HISS run on phi-AgIn2 (I4/mcm), under 1 GPa pressure finished: density of states within about 0.2 eV of the Fermi level = 0.299 states/eV per atom
WC run on Ba2AgO4 (I4/mmm) finished: energy of formation = -1.86 eV/atom
MS-B86bl run on hexagonal scandium monoxide (P63/mmc) (remark: doubtful) finished: mean Fermi velocity = 3.693 10⁵ m/s
MS-B86bl run on tetragonal SrCd2Ga2 (I4/mmm) finished: density of states within about 0.2 eV of the Fermi level = 0.349 states/eV per atom
optB88-vdW run on cubic cadmium selenide (Fm-3m), (001) plane strained biaxially by +2%, remaining dimensions unchanged finished: calculated band gap = 0.00 eV; vs expt.: unstrained CdSe (phase not stated): band gap = 1.8 eV (bulk value)
PBEsol run on cubic cesium hexabromotungstate(IV) (Fm-3m) finished: lowest optical phonon at the zone centre (negative if imaginary) = 44.09 cm⁻¹
rVV10 run on monoclinic TaF2Cl2 (P2/c), under 4.5 GPa pressure finished: calculated band gap = 0.00 eV
r²SCAN run on orthorhombic magnesium silicon nitride (Pna21), uniaxial strain ε = -2.4% along [100] finished: static permittivity = 8.3; vs expt.: unstrained MgSiN2 (Pna21): static permittivity = 9.5 (powder)
r²SCAN run on rhombohedral Zr3VC2N2 (R-3m) (remark: not the ground state; doubtful) finished: density of states within about 0.2 eV of the Fermi level = 0.358 states/eV per atom
PBEsol run on TlTeS (P1), +0.75% biaxial strain in the (001) plane (remark: doubtful) finished: mean electronic relative permittivity = 18.19, long-wavelength refractive index (mean over directions) = 4.265
PBEsol run on trigonal GaBNP (P3m1), -1.2% biaxial strain parallel to (0001) finished: lowest optical phonon at the zone centre (negative if imaginary) = 156.3 cm⁻¹, mean lattice thermal conductivity at 300 K = 158.9 W/(m K), lattice thermal conductivity across the c axis at 300 K = 185.6 W/(m K), lattice thermal conductivity along the c axis at 300 K = 105.6 W/(m K), mean lattice thermal conductivity at 300 K with a single isotope of each element = 170.6 W/(m K)
PBEsol run on orthorhombic V2Co3Ni (Cmmm), under 10 GPa pressure finished: lowest optical phonon at the zone centre (negative if imaginary) = 164.0 cm⁻¹
OFR2 run on tetragonal CaAu2Si2 (I4/mmm), at the lattice parameters of CaAu2Ge2 finished: density of states within about 0.2 eV of the Fermi level = 0.298 states/eV per atom
HSE03 run on orthorhombic Sn2GePb5 (Cmm2) finished: density of states within about 0.2 eV of the Fermi level = 0.163 states/eV per atom
DSH run on CdBiO2I (I4mm) finished: calculated band gap = 2.69 eV; vs expt.: CdBiO2I (alloy, I4/mmm): band gap = 2.52 eV (nanostructure, optical absorption edge)
HSE06 run on hexagonal RbBeSb (P-6m2) finished: elastic Debye temperature = 255.6 K
rVV10 run on α-KrF2 (I4/mmm), at 6 GPa finished: lowest optical phonon at the zone centre (negative if imaginary) = 208.1 cm⁻¹
r²SCAN+SOC run on orthorhombic Sc2PtCuAl4 (Amm2) finished: density of states within about 0.2 eV of the Fermi level = 0.276 states/eV per atom
PBEsol run on tetragonal Zr2Ti2PbAs (I4mm), at the lattice parameters of Zr2Ti2PbSb finished: density of states within about 0.2 eV of the Fermi level = 0.888 states/eV per atom
MACE-MPA-0 (machine-learned potential) run on orthorhombic BaZnTe2O7 (Ama2) finished: lowest optical phonon at the zone centre (negative if imaginary) = 52.36 cm⁻¹
r²SCAN run on orthorhombic WIr2 (Cmcm) finished: volume = 14.6 Å³/atom
LDA run on tetragonal Cs5AuO2Te (P4/mmm) finished: volume = 35.4 Å³/atom
GFN1-xTB (tight binding) run on cubic tungsten (Pm-3n), +2.4% biaxial strain parallel to (110) (remark: without LO-TO splitting) finished: top optical phonon = 371 cm-1
PBEsol run on trigonal Zn3S2Te (P3m1), -1% biaxial strain parallel to (0001) finished: volume = 21.6 Å³/atom
MACE-MPA-0 (machine-learned potential) run on orthorhombic GaB2P3 (Imm2) finished: lowest optical phonon at the zone centre (negative if imaginary) = 123.8 cm⁻¹
PET-MAD-S 1.6 (machine-learned potential) run on Lu2PdAl6 (P-3m1) finished: lowest optical phonon at the zone centre (negative if imaginary) = 83.24 cm⁻¹
r²SCAN run on cubic IrRhCdPb (F-43m) finished: density = 14.69 g/cm³, mean distance to the nearest neighbour = 2.826 Å, lattice constant a = 6.526 Å, mean distance from the Pb site to its 8 nearest neighbours = 2.826 Å
r²SCAN run on monoclinic Hf2VS2Se3Te (Cm) finished: density of states within about 0.4 eV of the Fermi level = 0.313 states/eV per atom, spin polarisation near the Fermi level = 52.51 %, largest spin moment on one atom = 1.375 μB
vdW-DF-cx run on LiMgPdSn-type VFeCoSi finished: energy of formation = -0.52 eV/atom
PBEsol run on tetragonal Ti2ReB2 (P4/mbm) finished: energy of formation = -0.89 eV/atom
HSEsol run on MgAgAs-type ScAuSn finished: calculated smallest direct gap = 1.720 eV
EV93 run on KLaSrF6 (P3) (remark: doubtful) finished: hole mass (harmonic mean over directions) = 2.360 m_e